{"formula": "ordered In₀.₅Ga₀.₅N", "sg": "R3̄m, No. 166", "xc": "PBEsol", "incompressibility [GPa]": 199}
{"formula": "zinc blende HgTe", "xc": "HSEsol", "calculated bandgap energy [eV]": 0.00, "experiment": "band gap 0.0 eV (300 K)"}
{"formula": "W₂N", "sg": "I4₁/amd, No. 141", "case": "lattice parameters set to Ti₂N values", "xc": "WC", "density of states within about 0.2 eV of the Fermi energy [states/eV per atom]": 0.722}
{"formula": "ordered Sc₀.₅Ga₀.₅N", "sg": "P3m1, No. 156", "xc": "HSE06", "calculated bandgap energy [eV]": 3.48}
{"formula": "white tin (Sn)", "xc": "PBEsol", "density of states within about 0.4 eV of the Fermi energy [states/eV per atom]": 0.481}
{"formula": "Au3Pb", "sg": "Pm-3m", "xc": "PBEsol", "lowest optical phonon frequency at Γ (imaginary shown as negative) [cm-1]": 49.39}
{"formula": "B2 MgAg", "sg": "Pm-3m", "xc": "r²SCAN", "bulk resistivity at room temperature [μΩ·cm]": 3.8, "experiment": "resistivity 4.873 μΩ cm"}
{"formula": "ordered Mg₀.₅Hg₀.₅S", "sg": "P4̄m2, No. 115", "xc": "SevenNet-l3i5 (machine-learned potential)", "V/N [A^3/atom]": 25.0}
{"formula": "MAX-phase Ti₂AlN", "case": "biaxially strained by -0.5% in the (0001) plane", "xc": "PBE", "density of states within about 0.2 eV of the Fermi energy [states/eV per atom]": 0.473, "energy difference ΔE with respect to the unstrained lattice [meV per atom]": 0.775, "direction-averaged in-plane stress σip (positive for tension) [GPa]": -1.664}
{"formula": "CsCl-type RuAl", "case": "under 2.5 GPa pressure", "xc": "r²SCAN", "V/N [A^3/atom]": 13.1, "experiment": "RuAl (Pm-3m) at ambient pressure: volume 13.39 Å³/atom (diffraction)"}
{"formula": "ordered Hf₀.₅Zr₀.₅NbN₂", "sg": "P6̄m2, No. 187", "xc": "PBE", "density of states within about 0.2 eV of the Fermi energy [states/eV per atom]": 0.397}
{"formula": "ordered Sc₀.₅In₀.₅N", "sg": "P3m1, No. 156", "case": "biaxially strained by -1% in the (0001) plane", "xc": "PBEsol", "Voigt–Reuss–Hill shear modulus [GPa]": 47.19, "Young's modulus (Voigt–Reuss–Hill average) [GPa]": 127.9, "elastic modulus C11 [GPa]": 230.7, "elastic modulus C12 [GPa]": 129.5, "elastic modulus C13 [GPa]": 109.5}